Calculated properties

crystal  space group  system  method  remark  result  experiment
AgInTe₃Zn  Cm  -  MACE-MPA-0 (machine-learned potential)  -  heat of formation -0.4 eV/atom  -
As₃Ga₄Sb  P6₃mc  -  HSE06  -  lattice constant a 8.166 Å; lattice parameter c 6.727 Å; calculated density 5.346 g/cm3; mean nearest-neighbor separation 2.484 Å  -
Al₄Cr₃Mn₄Mo₄W  P-43m  -  PBEsol  -  total magnetic moment per atom 0.5 μB/atom  -
Mn₃OsSi₄Y₂  P-4m2  -  PET-OMat-S (machine-learned potential)  -  heat of formation -0.7 eV/atom  -
Al₃Ga₄In₃P₄Sb₆  Cm  at 6 GPa  HSE06  -  lattice constant a 33.90 Å; lattice constant b 4.119 Å; lattice parameter c 7.126 Å; calculated density 5.216 g/cm3; mean nearest-neighbor separation 2.444 Å; minimum first-shell distance around Ga 2.317 Å  -
Os₂SnZr  Fm-3m  -  optB86b-vdW  -  C44 112.4 GPa; Hill-averaged Poisson ratio 0.331; longitudinal sound speed in the polycrystalline material 4.891 km s⁻¹; transverse sound velocity vt of the polycrystalline aggregate 2.458 km s⁻¹; Debye temperature from elastic constants 319.1 K  -
GaInO₃  C2/c  -  HSE06  -  average distance from the In site to its 6 nearest neighbors 2.181 Å  -
MnMoPtNi  Pmmm  -  WC  doubtful  DOS near EF (about ±0.2 eV) 0.846 states/eV per atom; mean Fermi speed 2.602 10⁵ m/s; DOS spin polarization near EF -23.40 %; maximum site-projected spin moment 2.466 Bohr magnetons  -
AlCr₃N₂  P6₃/mmc  -  MS0  -  DOS near EF (about ±0.4 eV) 0.357 states/eV per atom; DOS spin polarization near EF -10.64 %; maximum site-projected spin moment 2.588 Bohr magnetons  -
MnAg3  I4/mmm  -  MACE-MPA-0 (machine-learned potential)  not the ground state  C44 49.65 GPa; Hill-averaged Poisson ratio 0.346; longitudinal sound speed in the polycrystalline material 3.768 km s⁻¹; transverse sound velocity vt of the polycrystalline aggregate 1.829 km s⁻¹; Debye temperature from elastic constants 236.2 K  -
AlAs₃BIn  Pm  Pm order with 67% unlike pairs  r2SCAN  -  calculated density 4.897 g/cm3; mean nearest-neighbor separation 2.281 Å  -
BBe₂F₂KO₃  R32  -  r2SCAN  -  calculated minimum vertical band gap 6.993 eV  optical gap 8.43 eV (UV absorption edge)
Br₅Cs₂IMo  I4mm  -  AM05  -  total magnetic moment per atom 0.2 μB/atom  -
MoO₁₂W₃  I4mm  -1.2% uniaxial strain along [100]  evGW0@r²SCAN  -  calculated energy band gap 1.3 eV  -
MnO  R3m  -  HSE06  not the ground state  maximum site-projected spin moment 4.553 Bohr magnetons  MnO (Fm-3m): ordered moment 4.61 μB (for Mn, at 2 K, by neutron diffraction, on a powder)
Pd2SeS3  P21  -  LDA  doubtful: it includes the strain energy of another functional's geometry  heat of formation -0.4 eV/atom  -
GaSSeTl  P6₃mc  +2.4% uniaxial strain along [11-20]  HSE06+D3  -  calculated energy band gap 0.8 eV  -
BrCl₅Cs₂Ni  I4mm  +2.4% biaxial strain in the (001) plane, other dimensions held  HSE06  doubtful  hole effective mass (harmonic mean over directions) 2.107 mₑ  -
F₄KSb  C2  -  r2SCAN  -  G_VRH 9.39 GPa; VRH Young's modulus 24.43 GPa; Hill-averaged Poisson ratio 0.301; longitudinal sound speed in the polycrystalline material 2.986 km s⁻¹; transverse sound velocity vt of the polycrystalline aggregate 1.593 km s⁻¹  -
Ag₇O₁₂Y  Im-3  -  r2SCAN  -  calculated density 7.213 g/cm3; mean nearest-neighbor separation 2.085 Å; lattice constant a 7.814 Å; average distance from the Y site to its 12 nearest neighbors 2.651 Å  -
C₃₈H₂₂  P2₁/c  at 2 GPa  DD-RSH-CAM  -  calculated minimum vertical band gap 2.586 eV  -
Ca₂Pb  Pnma  -  PET-OMat-S (machine-learned potential)  -  heat of formation -0.6 eV/atom  formation enthalpy -51.5 kcal/mol (298 K)
Ba₂GeO₆Zr  P4/mmm  -  r2SCAN  -  me* 0.39 mₑ  -
half-Heusler GePtTi  F-43m  +0.75% uniaxial strain along [110]  PBEsol  -  hole effective mass (harmonic mean over directions) 0.656 mₑ; strain energy 0.549 meV/atom; axial stress under uniaxial loading (tensile positive) 1.366 GPa  -